{"formula": "MnFe3Ga", "sg": "P21/m", "case": "(12-3) surface", "xc": "DFT (r2SCAN)", "work function φ [eV]": 3.78}
{"formula": "MgIn3SnP5", "sg": "P1, No. 1", "xc": "r2SCAN+rVV10", "bulk modulus K [GPa]": 68}
{"formula": "ordered Hf0.5Ti0.5NbO3N", "sg": "P-1, No. 2", "xc": "DFT (r2SCAN)", "theoretical Eg (direct) [eV]": 2.52}
{"formula": "(10-11)-oriented HfN surface", "sg": "P63/mmc, No. 194", "xc": "DFT (r2SCAN)", "γ_surf [J m-2]": 2.33}
{"formula": "Cs2Hg2ZnSnSb4", "sg": "Pmn21, No. 31", "xc": "hybrid DFT (HSE06)", "theoretical energy gap [eV]": 0.00}
{"formula": "KN3H", "sg": "P1", "xc": "hybrid DFT (HSE06)", "formation energy from the elements [eV/atom]": -0.13}
{"formula": "Sc3CoGa11", "sg": "P4/mmm", "case": "spin-orbit: if heavy", "xc": "phonons alone in r2SCAN, at 300 K", "intrinsic (phonon-limited) resistivity ρe-ph at T = 300 K (r²SCAN plus SOC correction, if any) [μΩ·cm]": 19.37, "r2SCAN electron mean free path at 300 K, including any spin-orbit correction [nm]": 7.8}
{"formula": "NiAs-type MgSe", "xc": "DFT (r2SCAN)", "formation energy from the elements [eV/atom]": -1.45, "lab value": "MgSe (Fm-3m): formation enthalpy -293 kJ/mol (powder, tabulated experimental enthalpy)"}
{"formula": "In2TiS5", "sg": "C2/m, No. 12", "xc": "r2SCAN+rVV10", "rigidity modulus [GPa]": 24, "elastic modulus (E) [GPa]": 61}
{"formula": "Mg6GeAsN2", "sg": "Fm-3m, No. 225", "xc": "DFT (r2SCAN)", "rigidity modulus [GPa]": 52, "elastic modulus (E) [GPa]": 132}
{"formula": "SnV6O12", "sg": "R-3, No. 148", "xc": "r2SCAN, from the optical spectrum", "ωp,intra [eV]": 0.68}
{"formula": "MgRu2O6", "sg": "P42/mnm", "xc": "DFT (r2SCAN)", "rigidity modulus [GPa]": 86, "elastic modulus (E) [GPa]": 227}
{"formula": "(0001)-oriented Sb2S3 surface", "sg": "R-3m, No. 166", "xc": "r2SCAN+rVV10", "IP [eV]": 5.86}
{"formula": "RhO2", "sg": "I4/m, No. 87", "xc": "r2SCAN+rVV10", "theoretical energy gap [eV]": 0.00}
{"formula": "Ba3GaTe4I", "sg": "I4/mcm", "xc": "SCAN", "volume per atom [Å³/atom]": 37.4}
{"formula": "MgVO2", "sg": "P4/mmm, No. 123", "case": "temperature: 300", "xc": "Boltzmann equation in r2SCAN+U", "average phonon linewidth-to-frequency ratio at 300 K from the Boltzmann transport equation with r2SCAN+U [%]": 0.81, "wave-like tunneling fraction of the lattice thermal conductivity at 300 K from the Boltzmann transport equation with r2SCAN+U [%]": 0.46}
{"formula": "InMoSe2", "sg": "P63/mmc, No. 194", "case": "spin-orbit: if heavy", "xc": "linear response in r2SCAN", "electron-phonon mass enhancement parameter λ at the r2SCAN level, after any spin-orbit coupling correction": 1.25}
{"formula": "(201)-oriented MoTc2Si surface", "sg": "P42/mmc, No. 131", "xc": "DFT (r2SCAN)", "work function φ [eV]": 4.48}
{"formula": "La9Cu4Pd5O18", "sg": "P4/mmm, No. 123", "xc": "DFT (r2SCAN)", "ΔR between polarizations at 633 nm [points]": 13, "mean interband contribution to Im ε between 800 and 2500 nm": 1.5, "average C_abs/V of a small sphere in water (λ = 700–1350 nm) [μm² per μm³]": 23.4, "average C_abs/V of a small sphere in water (λ = 400–700 nm) [μm² per μm³]": 15.5}
{"formula": "(101)-oriented Mg5Ga3 surface", "sg": "I4/mcm, No. 140", "xc": "DFT (r2SCAN)", "work function φ [eV]": 3.77}
{"formula": "Ba2Zn5O7", "sg": "Cmc21, No. 36", "xc": "DFT (r2SCAN)", "magnetic moment [μB/atom]": 0.00}
{"formula": "(110)-oriented Al2MoO6 surface", "sg": "P42/mnm, No. 136", "xc": "DFT (r2SCAN)", "γ_surf [J m-2]": 0.80}
{"formula": "In3SiS4", "sg": "I-43m, No. 217", "xc": "DFT (r2SCAN)", "volume per atom [Å³/atom]": 23.7}
{"formula": "ZnBeTe2", "sg": "R3m, No. 160", "case": "temperature: 300", "xc": "Boltzmann equation in PET-MAD, on a structure that the potential relaxed and DFT didn't", "directionally averaged lattice contribution to the thermal conductivity at 300 K (MLFF + BTE) [W/m·K]": 23.47, "κL along the highest-κL direction (BTE, MLIP, 300 K) [W/m·K]": 24.21, "LTC in the most thermally resistive direction at 300 K from the phonon Boltzmann equation with MLIP force constants [W/m·K]": 21.98, "ratio of κL along the most conductive direction to that along the least conductive at 300 K (Boltzmann transport, ML interatomic potential)": 1.10, "κL,avg (300 K, isotopically pure, BTE, MLIP) [W/m·K]": 25.10, "mean frequency-normalised phonon linewidth at 300 K from MLIP-based Boltzmann transport [%]": 0.70}
{"formula": "Fe6GeTe6S2", "sg": "C222, No. 21", "xc": "DFT (r2SCAN)", "energy relative to competing phases [meV/atom]": 17, "electronic density of states at the Fermi level N(EF) [per eV per atom]": 0.06}
{"formula": "Na2FeO4", "sg": "Cmcm, No. 63", "xc": "PBEsol+U", "remark": "without LO-TO splitting", "maximum zone-center phonon frequency (no LO-TO splitting) [cm^-1]": 897}
{"formula": "HgTe", "sg": "F-43m", "case": "temperature: 300", "xc": "Boltzmann equation in the hybrid HSE06", "phonon ⟨Γ/ω⟩ at 300 K (HSE06, BTE) [%]": 4.92, "κC/(κP + κC) at 300 K (phonon BTE, HSE06) [%]": 2.96}
{"formula": "ordered Na0.5Li0.5TaO2", "sg": "P-3m1, No. 164", "case": "temperature: 300", "xc": "Boltzmann equation in the hybrid HSE06", "average lattice thermal conductivity at 300 K from the Boltzmann transport equation (HSE06) [W/m·K]": 26.24, "mean relative phonon linewidth at 300 K (HSE06) [%]": 1.6, "κC/(κP + κC) at 300 K (phonon BTE, HSE06) [%]": 0.59}
{"formula": "(010)-oriented KV4O10F surface", "sg": "Cm, No. 8", "xc": "DFT (r2SCAN)", "IP [eV]": 6.71}
{"formula": "In3Sn3RuSi2AsO8", "sg": "R3, No. 146", "xc": "r2SCAN, on the structure from r2SCANh", "ε∞ (r2SCAN)": 8.12}
{"formula": "Tc3Ge", "sg": "P63/mmc, No. 194", "xc": "r2SCAN, with independent particles", "film extinction coefficient at 193 nm": 2.61, "Re(ñ) of the film at 193 nm": 1.53, "thickness needed to block 193 nm light to OD 3 [nm]": 41}
{"formula": "NdBN3H3", "sg": "P63/m, No. 176", "xc": "hybrid DFT (HSE06)", "remark": "4f levels left out", "theoretical energy gap [eV]": 3.79}